Computed values

As measured, Mn2CoSn (F-43m) has a = 6.059 Å (polycrystal, powder XRD).
Q: What does PBEsol give for cubic Mn₂CoSn in F4̄3m, cubic (remark: doubtful)?
A: The a-axis lattice constant is 5.918 Å.

Task: estimate the optB88-vdW result for the Br_I defect in rhombohedral Na₂TcI₆ in R3̄, rhombohedral (1/24 substitution) (remark: doubtful: it includes the strain energy of another functional's geometry).
Answer: energy of substitution -0.3 eV

Task: estimate the PBEsol result for orthorhombic Hf₈Au₂SiGeC₄ in Imm2, orthorhombic.
Answer: volume per atom 16 A^3/atom

Task: estimate the AM05 result for the P_N defect in orthorhombic ZrTiN in Pmmn, orthorhombic (1/8 substitution).
Answer: electronic density of states near the Fermi level (within about 0.4 eV) 0.691 states/eV per atom

Measurements on NiTi (P21/m) find a volume of 13.68 Å³/atom (diffraction).
Q: What does PBEsol give for monoclinic NiTi in P2₁/m, monoclinic (remark: doubtful: it relaxed to a cell whose proportions differ from the given one's by over 8%)?
A: The volume per atom is 13 A^3/atom.

Q: What does r2SCAN+D3(BJ) give for the (101) surface of TiRu3Al2 in P4/mmm (11.4 Å film)?
A: The electronic density of states near the Fermi level (within about 0.2 eV) is 0.588 states/eV per atom.

Q: What does r2SCAN give for the Fᵢ (q = 0) defect in triclinic VNb₄O₁₂ in P1, triclinic (34-atom host supercell, chemical potentials taken from the elemental phases)?
A: The E_f is -1.5 eV.

Q: What does r2SCAN+D3(BJ) give for Cr substituting for Ni in O1-NiO2 in P-3m1 (1 in 9)?
A: The total spin magnetic moment of the cell is 2 μB and the largest local spin magnetic moment μ_spin is 1.738 μB.